First-principles data

Formula  Symmetry  Case  Theory  Remark  Result  measured
TaMoSi2P2  P4mm  -  PET-OMAD-S (machine-learned potential)  -  volume 14 Å³ per atom  -
Ag2HgGeSe3Te  #8  at 1 GPa  r²SCAN  -  volume 27 Å³ per atom  -
CdPd5As  #123  -  r²SCAN  -  density 10.58 g/cm³; mean distance to the nearest neighbour 2.589 Å; lattice constant a 4.008 Å; lattice constant c 7.031 Å; mean distance from the Cd site to its 12 nearest neighbours 2.849 Å  a = 3.976, c = 6.987 Å (powder XRD)
orthorhombic nickel monosilicide  #62  -  GFN1-xTB (tight binding)  doubtful: it relaxed to a cell whose proportions differ from the given one's by over 8%  lowest optical phonon at the zone centre (negative if imaginary) 72.95 cm⁻¹  -
Cu3Au-type CrPt3  -  -  GGA-PBEsol  without LO-TO splitting  highest zone-center phonon 208 cm⁻¹  -
ordered Mg0.5Zn0.5S  #122  -  HSE  -  calculated smallest direct gap 3.935 eV  -
NbTi2C2N  #156  -  GGA-PBEsol  -  bulk modulus 288 GPa  -
AlB2-type scandium diboride  #191  +1.6% biaxial strain in the (0001) plane, other dimensions held  HSE12s  -  calculated band gap 0.0 eV  unstrained ScB2 (P6/mmm): band gap 0 eV (a metal, no gap)
Hf5Zr3S4  Cm  -  HSE  -  density of states within about 0.4 eV of the Fermi level 0.251 states/eV per atom; energy of mixing from Zr2S and Hf2S in the P-3m1 structure 0.541 meV/atom  -
ordered MgSe0.25Te0.75  #121  -  HISS+SOC  -  calculated smallest direct gap 3.213 eV  -
yttrium orthoscandate  #74  -  r2SCAN+D3(BJ)  -  volume 12 Å³ per atom  -
Li3VTe4  #215  -  LDA  -  volume 31 Å³ per atom  -